Within PET-MAD-S 1.6 (machine-learned potential), Cu2AlGaS4 (I-4) is found to have a formation energy of -0.87 eV per atom.
Within LDA, 1T-TiSe2 (P-3m1) (at 3 GPa) is found to have a density of states within about 0.2 eV of the Fermi level of 0.341 states/eV per atom and a mean Fermi velocity of 4.081 10⁵ m/s.
Ti2S3O (Amm2, #38) (uniaxially strained by +0.8% along [010]) was studied in LDA, where its density of states at the Fermi level equals 0.074 states/eV per atom and its uniaxial stress, positive in tension equals 1.804 GPa.
Within PBE, Co3NiSi4 (R3, #146) (uniaxially strained by -1.5% along [1-100]) is found to have a lattice constant c of 7.759 Å, a density of 6.615 g/cm³, a mean distance to the nearest neighbour of 2.316 Å, a shortest distance from Si to its first shell of neighbours of 2.293 Å, a longest distance from Si to its first shell of neighbours of 2.787 Å and a mean transverse strain of 0.429 %.
CaNiH3 (Pm-3m) was studied in SevenNet-l3i5 (machine-learned potential), where its formation energy equals -0.45 eV per atom.
Within PBE+D3(BJ), MoReS2Se2 (Cm) (-0.8% uniaxial strain along [010]) is found to have a longest distance from Mo to its first shell of neighbours of 2.563 Å and a mean transverse strain of 0.198 %.
CdO (P63mc) was studied in PBE+D4, where its theoretical band gap equals 0.00 eV. As measured, CdO (Fm-3m) has an optical gap of 2.5 eV.
Within TASK, wurtzite-stannite Cu2MnGeS4 (remark: doubtful) is found to have an electron effective mass of 1.28 electron masses.
Within PBE0@PBE, CSi5N8 (I-4, #82) is found to have a theoretical smallest direct gap of 4.716 eV.
Within PBEsol, BaAl2HfO6 (R32, #155) is found to have an electron effective mass of 0.54 electron masses.
A sheet of WMoS4 (+1.5% uniaxial strain along a shortest lattice vector) was studied in PBE, where its ionization energy equals 5.79 eV.
TaMn2 (P6_3/mmc, #194) (under biaxial strain of -1% in the (10-10) plane) was studied in MACE-MPA-0 (machine-learned potential), where its volume equals 12.9 Å³ per atom. As measured, unstrained TaMn2 (P63/mmc) has a volume of 13.26 Å³/atom (diffraction).